Br5 K2 Pd1 in P4/mmm, no. 123 was studied in HSEsol, where its volume equals 33.2 Å³/atom.
Within r2SCAN, Ir3 Nb1 Ti1 Zn1 in P4/nmm, no. 129 is found to have a formation energy of -0.72 eV/atom.
Cu2 Li1 P1 S4 in I-42m, no. 121 was studied in r2SCAN, where its calculated band gap equals 1.92 eV.
Within PBEsol, MgTe in F-43m is found to have a net magnetic moment of 0.00 μB/atom.
Within r²SCAN+rVV10, Bi1 Cd1 K1 O4 in P2/m, no. 10 (non-spin-polarized) is found to have a shear modulus of 20.7 GPa and a Young's modulus of 55.9 GPa.
Within the learned potential PET-OMATPES, at its own relaxed structure and not DFT's, Al1 Ir1 Mn1 in P63/mmc, no. 194 is found to have a volume in a learned potential, at its own relaxed structure of 14.28 Å³ per atom, a formation energy in a learned potential, at its own relaxed structures of -0.676 eV per atom and an energy above rivals in a learned potential, at its own relaxed structures of 51 meV per atom.
Within a relaxation time of 10 fs in r²SCAN with spin-orbit coupling, Ag1 As1 Hg1 Te3 in Cc, no. 9 (temperature: 300, doping: 20) is found to have a peak power factor with electrons at 300 K for 10 fs of 11.2 μW/(cm K²) and a peak power factor with holes at 300 K for 10 fs of 8.1 μW/(cm K²).
Within r²SCAN+U, Cr1 O3 Ti1 in Pnma, no. 62 is found to have a density of 4.99 g/cm³ and an energy above competing phases of 80 meV/atom.
Within r²SCAN+rVV10, RbNaSb2O6 in C2/m is found to have a bulk modulus of 54 GPa.
Within r2SCAN, B2 Fe2 Re1 W1 in Pmn21, no. 31 is found to have a largest atomic moment of 2.19 μB, a magnetisation of 0.00 T, a size of the spin polarisation at Fermi level of 0.0 % and a lead of parallel spins over the best other order of -14 meV per magnetic atom.
Ni2 O3 in R-3, no. 148 was studied in r²SCAN+U, where its density equals 6.04 g/cm³. As measured, Ni2 O3 (phase not stated) has a density of 4.83 g/cm³.
Be1 Br1 Cl1 in Ima2, no. 46 was studied in HSE06, where its calculated least direct gap equals 6.85 eV, its density equals 2.17 g/cm³ and its energy above competing phases equals 1 meV/atom.
Br4 I2 K2 Pd1 in I4/mmm, no. 139 was studied in evGW0, where its calculated band gap equals 0.88 eV.
Within PBE, Cs1 Cu1 Mn3 S4 in Ima2, no. 46 is found to have a formation energy of -0.76 eV/atom.
Within r2SCAN, Ag2 Mg1 Se2 in P-42m, no. 111 is found to have a density of 5.68 g/cm³, an energy above competing phases of 114 meV/atom and a cohesive energy of 3.06 eV/atom.
Within r²SCAN+rVV10, As1 Cl3 Na2 Sr2 in R-3m, no. 166 is found to have a formation energy of -2.03 eV/atom.
Within r2SCAN, BaCeO3 in Imma is found to have a density of 6.30 g/cm³, an energy above competing phases of -38 meV/atom and a cohesive energy of 6.33 eV/atom. Experimentally, BaCeO3 (tetragonal) has a density of 6.363 g/cm³.
Within HSE06, F2 Pb1 in P63mc, no. 186 is found to have a formation energy of -2.34 eV/atom. As measured, F2 Pb1 (phase not stated) has a formation enthalpy of -664 kJ/mol (298 K).
Mn1 Rh1 Si2 Th1 in P42/mmc, no. 131 was studied in r2SCAN, where its volume equals 17.3 Å³/atom.
Ag1 Ba2 Bi1 in Fm-3m, no. 225 was studied in r²SCAN+rVV10, where its net magnetic moment equals 0.00 μB/atom.
Fe2 Ni1 Pd2 Pt3 in Pmm2, no. 25 was studied in r2SCAN, where its net magnetic moment equals 1.23 μB/atom.
vacancy-ordered double perovskite Cs2TeCl6 in Fm-3m, no. 225 was studied in HSEsol, where its formation energy equals -1.41 eV/atom.
Within anisotropic Eliashberg theory in PBEsol, Fe1 Li1 P1 in P4/nmm, no. 129 is found to have a superconducting temperature by anisotropic Eliashberg theory of 0.0 K. When Fe1 Li1 P1 (P4/nmm) is measured, the superconducting temperature is 4.9 K (at the transition's onset, by radio-frequency susceptibility, on a single crystal).
Fe2 Ni2 Pd1 Pt3 in Pmmm, no. 47 was studied in r2SCAN, where its largest atomic moment equals 3.48 μB, its magnetisation equals 1.10 T, its size of the spin polarisation at Fermi level equals 57 % and its lead of parallel spins over the best other order equals 37 meV per magnetic atom.
Within PBE, chalcopyrite CuGaTe2 is found to have a formation energy of -0.28 eV/atom. In experiments on it, the formation enthalpy is -0.4358 eV/atom.
Within r²SCAN+rVV10, CsMgFeS3 in Ama2 is found to have a density of 3.16 g/cm³, an energy above competing phases of 181 meV/atom and a cohesive energy of 3.91 eV/atom.
Cu1 O3 Pb2 in Ibam, no. 72 was studied in r²SCAN+rVV10, where its density equals 8.19 g/cm³ and its cohesive energy equals 4.18 eV/atom.
Cu2 O4 W1 in Fmm2, no. 42 was studied in r2SCAN, where its volume equals 13.2 Å³/atom. In the lab, Cu2 O4 W1 (P1) shows a volume of 12.58 Å³/atom (diffraction).
Within r2SCAN, Cu1 O2 Zn1 in P-4m2, no. 115 is found to have a largest atomic moment of 0.64 μB, a magnetisation of 0.26 T and a lead of parallel spins over the best other order of 146 meV per magnetic atom.
Within r²SCAN+U, Mn1 O4 Ti2 in Cmcm, no. 63 is found to have a net magnetic moment of 0.00 μB/atom.
Within r2SCAN, Au1 Rb3 Sn4 in Pmmn, no. 59 is found to have a volume of 39.8 Å³/atom.
Rb2Sr(O2)2Ne in I-42d was studied in DD-r²SCANH with spin-orbit coupling, where its calculated band gap equals 6.99 eV.